DFT results

[DFT-PBE] Co6 Mo1 Si6 (P6/mmm, hexagonal): incompressibility = 219 GPa
[DFT-PBE] 15R-ZnS: cell volume per atom = 20 Å3/atom; vs experiment: volume 19.85 Å³/atom (15-layer polytype, diffraction)
[GFN1-xTB (tight binding)] Mo2 S5 Se3 Ta1 W1 (Pm, monoclinic): incompressibility = 54 GPa
[DFT (LDA)] rock-salt YS (Fm3̄m, cubic), (001) surface, film 10.9 angstroms in thickness: average DOS within approximately ±0.2 eV of the Fermi level = 0.516 states/eV per atom
[DFT-PBEsol] ordered GeSe₁.₅S₀.₅ (P1, triclinic): cell volume per atom = 28 Å3/atom
[revPBE] BaTiTe3 (P63/mmc): average DOS within approximately ±0.4 eV of the Fermi level = 0.466 states/eV per atom
[DFT (LDA)] Mo2 W1 (Fmmm, orthorhombic), (010) surface, film 11.1 angstroms in thickness: WF = 4.9 eV
[DFT-r2SCAN] Lu1 O14 Sc5 Ta2 (C2, monoclinic): reciprocal of the direction-averaged inverse hole effective mass = 1.820 m0
[MACE-MPA-0+D3(BJ) (machine-learned potential)] trigonal Te, neutral lattice vacancy, relative to the pure elements, supercell of 27 atoms (remark: doubtful: it relaxed to a cell whose proportions differ from the given one's by over 8%): formation energy E_f = 0.5 eV; vs experiment: Te (P3121): vacancy formation energy 0.8 eV (single crystal, approximate, from quenched-in acceptor concentration attributed to vacancies, quenching)
[DFT-r2SCAN] Al3 Ga1 Mg2 O8 (P1, triclinic), aluminum-site germanium (site 3 of 3), 1 in every 6 substituted (remark: doubtful: the moment doesn't fit the electron count, so bands are partly filled on this k-mesh): total spin moment per cell = 0.875 μ_B, maximum site-projected spin moment = 0.302 μ_B
[DFT-PBE] WTe2 (Pmn21): average DOS within approximately ±0.4 eV of the Fermi level = 0.284 states/eV per atom
[DFT-PBEsol] alpha-Ti (P6₃/mmc, hexagonal), (0001) surface, film 18.3 angstroms in thickness: average DOS within approximately ±0.2 eV of the Fermi level = 1.365 states/eV per atom
[DFT-PBEsol] alpha-PbO2-type GeO₂, (010) surface, film 5.4 angstroms in thickness: ionisation energy = 7.8 eV
[DFT-r2SCAN] B2 Fe1 Ni1 (Pmn2₁, orthorhombic), (010) surface, film 20.8 angstroms in thickness (remark: doubtful): WF = 4.4 eV
[DFT-PBEsol] B2 RuAl (Pm3̄m, cubic), neutral aluminum vacancy defect, 32-atom supercell, Al-rich conditions: formation energy E_f = 4.6 eV
[DFT-r2SCAN] Cd1 Hf4 Pd1 (C2/m, monoclinic), (100) surface, film 11.8 angstroms in thickness: average DOS within approximately ±0.2 eV of the Fermi level = 1.286 states/eV per atom
[DFT-r2SCAN] B1 N1 (F4̄3m, cubic), (110) surface, film 9.0 angstroms in thickness: ionisation energy = 6.9 eV
[PET-MAD-S 1.6+D3(BJ) (machine-learned potential)] ZnTe (Imm2), neutral Zn vacancy, under -3% of biaxial strain in the (110) plane, 32-atom cell, Te-rich: formation energy E_f = 1.3 eV
[SevenNet-l3i5 (machine-learned potential)] Al6 Co1 Ni3 Ru2 (Cmmm, orthorhombic), (010) surface, film 6.2 angstroms in thickness: surface energy γ = 1.7 J/m2
[DFT-r2SCAN] Ni4Pt2GeSi5 (Pm): average DOS within approximately ±0.4 eV of the Fermi level = 0.268 states/eV per atom
[DFT (LDA)] TiSnTaS6 (R3) (remark: doubtful: it includes the strain energy of another functional's geometry): formation enthalpy = -1.0 eV per atom
[DFT-HSE06] Al1 As2 In2 Sb1 (Imm2, orthorhombic), (010) surface, film 8.6 angstroms in thickness: electron affinity χ = 3.7 eV
[rev-vdW-DF2] monoclinic GeAs, sheet, thickness 1 layer: CBM effective mass = 0.16 m0
[DFT-PBE] Cl8 Li2 Mn1 Na4 (I4/mmm, tetragonal): mass per unit volume = 2.176 g/cm³, mean distance to the closest neighbouring atom = 2.669 Å, lattice constant a = 7.825 Å, length of lattice vector c = 11.07 Å, mean bond length at the Na site for 6-fold coordination = 2.773 Å, mean bond length at the Li site for 6-fold coordination = 2.772 Å
[DFT-PBEsol] rock-salt MgS (Fm-3m), (001) surface, 12.9 Å film: electron affinity χ = 2.8 eV
[PBE+D3(BJ)] Cl4 N4 Sn1 Ti1 Zr2 (Fmm2, orthorhombic), neutral titanium-on-zirconium antisite, calculated in a cell of 36 atoms: mean outward displacement of first-shell atoms from the defect site = -0.052 Å, displacement d_max of the most displaced host atom = 0.188 Å
[vdW-DF] tetragonal SrTiO3 (I4/mcm), In substituting for Ti, 1 in 8: calculated maximum bandgap in the neighbourhood of the Fermi energy = 2.076 eV, calculated E_gap (HOMO-LUMO) = 0.000 eV; vs experiment: undoped SrTiO3 (perovskite, I4/mcm): band gap 3.26 eV (single crystal, 3 K, optical absorption)
[DFT-PBEsol] O5 Ta1 V1 (P2₁/m, monoclinic), (010) surface, film 9.3 angstroms in thickness: ionisation energy = 6.4 eV
[DFT-HSE06] Cu2O (Pn-3m), (111) surface, 7.5 Å film: calculated direct band gap = 1.915 eV; vs experiment: bulk Cu2O (Pn-3m): band gap 2.0 eV (bulk)
[rev-vdW-DF2] 2H-WSSe (P63mc), sheet, 3 layers: CBM effective mass = 0.61 m0
[PET-OMAD-S (machine-learned potential)] ullmannite-type PdSbS, (001) surface, film 9.4 angstroms in thickness: surface energy γ = 0.5 J/m2
[WC] Fe4Co (I4/mmm), (001) surface, 7.0 Å film: average DOS within approximately ±0.2 eV of the Fermi level = 1.188 states/eV per atom, spin polarisation of the electronic states near the Fermi level = -67.61 %, maximum site-projected spin moment = 2.862 μ_B